First-principles data

CaBiZnVO6 (P21) by r2SCAN meta-GGA → formation energy from the elements -2.2 eV/atom
CoRb2Se2 (Ibam), (010) surface by r2SCAN+rVV10 → E_vac − E_VBM 2.8 eV
SnHfO4 (P2/m), (501) surface by r2SCAN meta-GGA → surface energy per unit area 1.2 J/m²
CuRuCo (P3m1) by r2SCAN meta-GGA → G-modulus 93 GPa, elastic modulus (E) 243 GPa
Al2ZnAs2Te (Pmn21) by r2SCAN meta-GGA → bulk modulus 66 GPa
AgLuOTe (P4/nmm) by r2SCAN meta-GGA → volume 20 Å3/atom
SrSnAs2 (C2/c), (111) surface by r2SCAN+rVV10 → vacuum work function 4.4 eV
Sb4Te (P-3m1) by r2SCAN+D4 → formation energy from the elements 0.0 eV/atom
α-alumina, (11-23) surface by r2SCAN+U → surface energy per unit area 2.2 J/m² [expt.: Al2O3 (R-3c): mean surface energy = 1 J/m² (from equilibrium with liquid nickel, sessile drop)]
HgAu2SiTe4 (P-4) by r2SCAN+rVV10 → total magnetic moment per atom 0.0 μ_B/atom
Ge4Se3S (Pm) by the study of doping limits (r2SCAN+rVV10, against HSE06's band edges) → depth of the n-type pinning level below the bottom of the conduction band 0.58 eV, p-type Fermi-level pinning energy above the valence-band maximum -0.37 eV
Ta19O20 (Cmmm) by r2SCAN meta-GGA → elongation of the Wulff polyhedron 1.05, flatness of the Wulff construction 2.6, surface energy weighted by Wulff facet area fractions 1.20 J/m², formation energy ΔEf for a 5 nm crystallite -2.048 eV/atom, sphericity (Wulff construction) 0.74
SnThCsP3 (Cmcm), without spin polarization by r2SCAN meta-GGA → formation energy from the elements -0.5 eV/atom
Zr8Sc7CuN16 (P-3m1) by r2SCAN meta-GGA → ΔE vs. competing phases 30 meV/atom, density of states at the Fermi energy 0.19 per eV per atom
Sn3Al2Cd3As8 (P-42m) by r2SCAN+rVV10 → G-modulus 28 GPa, elastic modulus (E) 74 GPa
TiZr2Ba2O8 (Cm) by r2SCAN meta-GGA → formation energy from the elements -3.5 eV/atom
Pb2Pd2RuZr2 (I4/mmm) by r2SCAN meta-GGA → volume 21 Å3/atom
Si5As6O25 (R3) by HSE06 hybrid DFT → calculated smallest valence-to-conduction band separation at the same k-point 4.68 eV
phase I of cesium nitrate by GGA-PBEsol → formation energy from the elements -1.1 eV/atom [expt.: CsNO3 (P31): formation enthalpy = -506.1 kJ/mol (298.15 K, National Bureau of Standards evaluation of thermochemical measurements)]
rocksalt calcium sulfide (Fm-3m) by HSE06 hybrid DFT → calculated smallest valence-to-conduction band separation at the same k-point 4.32 eV [expt.: smallest direct gap = 5.34 eV (NaCl structure, 2 K, at X)]
TaFeCa2O6 (P21/c) by r2SCAN+U → volume 12 Å3/atom
PdNi2Ge2 (Cmcm) by r2SCAN meta-GGA → formation energy from the elements -0.2 eV/atom
Y3O (R-3c) by r2SCAN meta-GGA → density ρ 5.03 g cm⁻³, ΔE vs. competing phases 99 meV/atom, cohesive energy of the solid 5.32 eV/atom, density of states at the Fermi energy 0.81 per eV per atom
ReV2 (I4/mmm), (101) surface by r2SCAN meta-GGA → surface energy per unit area 3.6 J/m²